DFT results

revTPSS run on HfAuGeSi (P4/nmm) finished: optical reflectivity at a wavelength of 589 nm = 59.63 %, refractive index at a wavelength of 589 nm = 3.579, imaginary part of the refractive index at 589 nm = 3.807, refractive index at a wavelength of 193 nm = 1.496, imaginary part of the refractive index at 193 nm = 2.468
r2SCAN run on rutile niobium(IV) oxide finished: density = 5.872 g cm⁻³, average nearest-neighbor distance = 2.007 Å, a = 4.936 Å, c = 2.899 Å, average nearest-neighbor distance around Nb (CN = 6) = 2.052 Å [measured: density 5.9 g/cm³ (rutile type), a = 4.84, c = 2.99 Å (rutile type, powder)]
EAM (force field) run on L12 TiPd3 (Pm-3m, no. 221) finished: volume = 15.7 Å3/atom [measured: volume 13.94 Å³/atom (diffraction)]
HSE06 run on Rh-Au-Cd-In compound RhAuCd2In2 (P4/mmm, no. 123), superlattice with a 2 + 2 repeat finished: D(E) averaged from about 0.4 eV below to about 0.4 eV above EF = 0.396 states/eV per atom
mTASK run on calcium vanadium oxide Ca2VO3 (P-3m1, no. 164) (remark: not the ground state) finished: magnetization M = 0.50 μB per atom
PET-OMat-S (machine-learned potential) run on HfZrCuAgSn4 (Pmm2, no. 25), superlattice with a 1 + 1 repeat finished: compression modulus = 88 GPa
r2SCAN+D3(BJ) run on CdBr2, sheet, two layers, parallel, Br over Br finished: VBM depth below vacuum = 7.58 eV
LDA run on Nb2AgRuIr2Cu2 (Pmmm, no. 47), superlattice with a 1 + 1 repeat (remark: doubtful: it includes the strain energy of another functional's geometry) finished: E_f = -0.06 eV per atom
SevenNet-l3i5 (machine-learned potential) run on Al4Se3STe2 (Cm, no. 8) finished: E_f = -0.78 eV per atom
LDA run on niobium cobalt silicide NbCoSi (F-43m, no. 216) finished: compression modulus = 220 GPa
PBEsol run on potassium scandium indium oxide K2ScInO4 (P-6m2, no. 187), superlattice with a 2 + 2 repeat finished: effective mass of electrons = 0.49 m₀
MACE-MPA-0 (machine-learned potential) run on zirconium boride Zr2B (R-3m, no. 166) finished: E_f = -0.47 eV per atom
SevenNet-0 (machine-learned potential) run on La2Pd2Ga4SiGe (Pmn21, no. 31), superlattice with a 2 + 2 repeat finished: GH = 20.02 GPa, aggregate Young's modulus Y (VRH) = 55.80 GPa, polycrystalline Poisson's ratio ν (Hill average) = 0.394, speed of sound (longitudinal, polycrystalline) = 3.971 km/s, S-wave velocity of the polycrystalline material = 1.663 km/s, Debye characteristic temperature from elastic data = 206.4 K
PBEsol+SOC run on zirconium niobium carbide ZrNbC (P3m1, no. 156), superlattice with a 3 + 3 repeat finished: D(E) averaged from about 0.4 eV below to about 0.4 eV above EF = 0.783 states/eV per atom
HSE06 run on ZrTiO4 (zirconium titanate) (Pmn21, no. 31), superlattice with a 2 + 2 repeat finished: average nearest-neighbor distance around Zr (CN = 6) = 2.082 Å
LDA run on Na2SiO3 (disodium metasilicate) (Cmc21, no. 36) finished: E_f = -2.66 eV per atom [measured: formation enthalpy -1554.9 kJ/mol (298 K)]
r2SCAN run on Cu-Co-Sn compound CuCo2Sn (P4/mmm, no. 123) (remark: doubtful: it relaxed to a cell whose proportions differ from the given one's by over 8%) finished: volume = 13.5 Å3/atom
SevenNet-l3i5 (machine-learned potential) run on Zn-Pd compound ZnPd3 (P63/mmc, no. 194) finished: volume = 15.2 Å3/atom
r2SCAN run on magnesium zinc carbide MgZnC3 (P2/m, no. 10), superlattice with a 1 + 1 repeat finished: density = 3.430 g cm⁻³, average nearest-neighbor distance = 1.649 Å, a = 5.772 Å, lattice parameter b = 3.679 Å, c = 6.375 Å, angle β between the conventional lattice vectors a and c = 115.9 deg
TPSS run on Y3PSb2 (I4/mmm, no. 139) finished: D(E) averaged from about 0.4 eV below to about 0.4 eV above EF = 0.150 states/eV per atom
PBEsol+DMFT run on ruthenium silicide RuSi2 (P4/mmm, no. 123) finished: highest long-lived on-site d-electron moment in the paramagnetic (PM) phase = 0.050 μ_B, maximum instantaneous local moment of a d shell = 1.394 μ_B, quasiparticle mass enhancement = 1.078
MACE-MPA-0 (machine-learned potential) run on Ti-Co-Cu-Al compound Ti4CoCuAl4 (P4mm, no. 99), superlattice with a 2 + 2 repeat finished: compression modulus = 135 GPa
PBEsol run on lanthanum gallium telluride LaGaTe2 (Pmn21, no. 31) finished: median optical excitation energy = 2.904 eV, hole effective mass mh* harmonically averaged over directions = 0.353 m₀
PET-OMat-S (machine-learned potential) run on Cr-In-Ga compound Cr8InGa (P4/m, no. 83), superlattice with a 1 + 1 repeat (remark: not the ground state) finished: E_f = 0.16 eV per atom